Computed values

formula & space group & case & functional & remark & result & expt. \\
\hline
tetragonal BaO2 & I4/mmm & +0.8% biaxial strain in the (100) plane & MACE-MPA-0 (machine-learned potential) & - & V/N 17.6 A^3/atom & unstrained BaO2 (I4/mmm): volume = 16.33 Å³/atom (diffraction) \\
SnPb$_5$S$_3$Se$_3$ & Cm, no. 8 & - & HSEsol & - & computed bandgap 0.39 eV & - \\
CoCdRb$_2$F$_6$ & Cmmm, no. 65 & - & PBE+U & - & heat of formation -2.67 eV/atom & - \\
L10 GaTi & P4/mmm, no. 123 & - & GGA-PBEsol & - & lowest zone-centre optic mode frequency (negative when imaginary) 203.0 cm⁻¹ & - \\
ZrCoBi & F-43m & +1.5% biaxial strain in the (110) plane & DFT-LDA & doubtful & reciprocal of the direction-averaged inverse hole effective mass 0.418 m_e & - \\
InLiOTe & Pmm2, no. 25 & -2.25% (001) biaxial strain & GGA-PBEsol & - & mean density of states in a window of roughly ±0.2 eV centred on E$_F$ 0.279 states/eV per atom; average Fermi velocity 4.817 10⁵ m/s; average in-plane stress (tensile positive) -0.806 GPa & - \\
Ga$_7$InP$_5$As$_3$ & Cm, no. 8 & - & GGA-PBE & - & V/N 22.6 A^3/atom & - \\
RuPbO$_3$ & Pm$\bar{3}$m, no. 221 & P = 10 GPa & LDA (VWN) & - & magnetic moment per atom 0.18 μ_B/atom & - \\